## CdCl2, sheet
r2SCAN results
remark: doubtful
reciprocal of the direction-averaged inverse hole effective mass: 1.165 m_e

## VPd3 [P63/mmc, hexagonal]
HISS results
remark: doubtful
cell volume per atom: 15.4 Å³ per atom
experimental value: VPd3 (I4/mmm): volume = 14.34 Å³/atom (diffraction)

## L12 Pt3Sn [Pm-3m, cubic]
r2SCAN results
DOS near E_F (about ±0.2 eV): 0.288 states/eV per atom
mean magnitude of the group velocity on the Fermi surface: 3.183 10⁵ m/s

## Rh2CoNiAl4 [R-3m, rhombohedral]
PBEsol results
lowest zone-center optical phonon frequency (negative if imaginary): 122.5 cm⁻¹